Computed values

| formula | symmetry | system | theory | remark | result | lab value |
|---|---|---|---|---|---|---|
| Cr2O4Si | Fddd | - | DFT-PBE | in its own antiferromagnetic order | magnetic moment 0.00 μB/atom | - |
| Rb2Cu2TiS4 | P42/mcm | on the r2SCAN structure | r2SCANh | - | computed band gap 2.50 eV | band gap 2.19 eV (optical absorption) |
| paraelectric SbSI | Pnma | on the r2SCAN+rVV10 structure | DD-RSH-CAM with spin-orbit coupling | - | computed band gap 2.16 eV | optical gap 1.95 eV (paraelectric, 300 K, optical absorption edge) |
| Ag6Mo10O33 | P-1 | - | RPBE | it relaxed far from the starting structure | lattice constant a 7.740 Å; lattice constant b 9.376 Å; lattice constant c 14.081 Å; cell angle α 81.82 degrees; cell angle β 88.51 degrees; cell angle γ 84.71 degrees | - |